C14H10N4O4 (P-1), at 1 GPa by HSE06+D3(BJ) → calculated smallest direct gap 4.134 eV
VW3NiSi7 (Pmm2) by DFT-LDA → density of states within about 0.4 eV of the Fermi level 0.537 states/eV per atom
Ta2Nb4As3N3 (Cm) by SOGGA → density of states within about 0.4 eV of the Fermi level 0.271 states/eV per atom
MgCd2Sn2S5 (R-3m) by DFT (PBEsol) → elastic constant C33 109.7 GPa, elastic constant C44 36.67 GPa, Poisson's ratio (Hill average) 0.309, longitudinal speed of sound in a polycrystal 4.732 km/s, transverse speed of sound in a polycrystal 2.487 km/s, elastic Debye temperature 300.8 K
SrLa3Mg4 (P4/mmm) by mBEEF → formation energy -0.09 eV/atom
Ca2GeS4 (P21/m), -1.2% uniaxial strain parallel to [001] by PET-MAD-S 1.6 (machine-learned potential) → energy relative to the unstrained cell 0.746 meV/atom, uniaxial stress, positive in tension -0.870 GPa
NaZrPO5 (C2/c), +2.4% equibiaxial strain in (001) by DFT (PBEsol) → median energy of the optical transitions 9.232 eV, energy relative to the unstrained cell 6.544 meV/atom, mean in-plane stress, positive in tension 3.606 GPa
calcium nitride (Ca3N2) (P63/mmc) by HSE06 hybrid DFT → calculated band gap 1.56 eV; vs expt.: Ca3N2 (α, anti-bixbyite, Ia-3): band gap = 1.55 eV
ZrMo2SnS8 (P2/m), at 4 GPa by rev-vdW-DF2 → volume 18.5 Å³/atom
KScSiSe2S2 (P21), in the unit cell of KYSiSe2S2 by HSE06 hybrid DFT → calculated band gap 2.95 eV
Ba3SrFe2Se9 (P3m1), at 1.5 GPa by HSE06 hybrid DFT (remark: not the ground state) → density of states within about 0.4 eV of the Fermi level 0.296 states/eV per atom, spin polarisation near the Fermi level -0.70 %, largest spin moment on one atom 3.688 μB
ordered Sc0.2In0.6Al0.2N (Imm2) by DFT (PBEsol) → bulk modulus 149 GPa
MnCo2In (Fm-3m) by OFR2 → volume 12.8 Å³/atom
Sr2IrO4 (P4/mmm) by SevenNet-0 (machine-learned potential) → volume 17.0 Å³/atom; vs expt.: Sr2IrO4 (I41/acd): volume = 13.89 Å³/atom (diffraction)
ScMn6Sn4Ge2 (P6/mmm) by DFT (PBE) → net magnetic moment 0.97 μB/atom
CrCo5 (P4/mmm) by optB88-vdW → net magnetic moment 0.94 μB/atom
Cu3Fe2Co (Pm), at 6 GPa by DFT (PBEsol) → lattice constant a 2.427 Å, lattice constant b 4.084 Å, lattice constant c 6.681 Å, density 9.191 g/cm³, mean distance to the nearest neighbour 2.427 Å, shortest distance from Fe to its first shell of neighbours 2.427 Å
Mo3InC2 (P63/mmc) by DFT (PBEsol) → volume 13.0 Å³/atom
Pd6NiAu (P4/mmm), collinear AFM, moments changing sign from one (001) plane to the next by DFT (PBEsol) (remark: doubtful) → net magnetic moment 0.00 μB/atom
SrMgZn2Ga2 (P-3m1) by PET-OMat-S (machine-learned potential) (remark: without LO-TO splitting) → highest zone-center phonon frequency 193 cm-1
Ta5Ga6 (Cmmm), at 10 GPa by PET-OMat-S (machine-learned potential) → volume 15.6 Å³/atom
LuMn6Se8 (Fm-3m) by BLYP (remark: not the ground state) → density of states within about 0.4 eV of the Fermi level 0.880 states/eV per atom, spin polarisation near the Fermi level -58.51 %, largest spin moment on one atom 3.769 μB
gallium(III) selenide (Ga2Se3) (Pnma) by mBEEF → onset of strong absorption (10 per μm) 2.917 eV, reflectance at 589 nm 23.84 %, refractive index at 589 nm 2.908, extinction coefficient at 589 nm 0.036, refractive index at 193 nm 2.271, extinction coefficient at 193 nm 2.111; vs expt.: Ga2Se3 (F-43m): refractive index = 2.7 (Wemple-DiDomenico fit to the index from reflectance below the gap)
phosphorus (P) (Pm-3m) by SCAN+rVV10 → calculated band gap 0.00 eV; vs expt.: P (orthorhombic layered black phosphorus, Cmce): band gap = 0.3 eV (electrical measurements)
ordered GaP0.5Sb0.5 (Pmc21) by r2SCAN meta-GGA → volume 24.2 Å³/atom
C14N2H6TeSe (P1) by r2SCAN+D4 → volume 12.2 Å³/atom
Sc2VAsO8 (Amm2), +1.5% equibiaxial strain in (001) by r2SCAN meta-GGA → volume 13.2 Å³/atom
TiW2NiSi4 (Pm), +2.4% uniaxial strain parallel to [010] by PET-OMat-S (machine-learned potential) (remark: doubtful: it relaxed to a cell whose proportions differ from the given one's by over 8%) → volume 14.0 Å³/atom
SeO2 (P42/mbc) by PET-OMat-S+D3(BJ) (machine-learned potential) → volume 15.0 Å³/atom; vs expt.: volume = 14.75 Å³/atom (286 K, diffraction)
Ba2ScBiO6 (R-3) by HSE06 hybrid DFT → formation energy -2.53 eV/atom
Ga3B3As4Bi2 (P3m1) by SevenNet-l3i5 (machine-learned potential) → volume 20.7 Å³/atom
C18H16N4O2 (P-1) by r2SCAN+D3(BJ) → lattice constant a 5.269 Å, lattice constant c 10.33 Å, density 1.493 g/cm³, mean distance to the nearest neighbour 1.155 Å, shortest distance from H to its first shell of neighbours 1.081 Å, longest distance from H to its first shell of neighbours 1.093 Å; vs expt.: a = 5.416, b = 7.29, c = 10.426 Å (single crystal, 293 K, single-crystal X-ray diffraction, on the paper's own axes)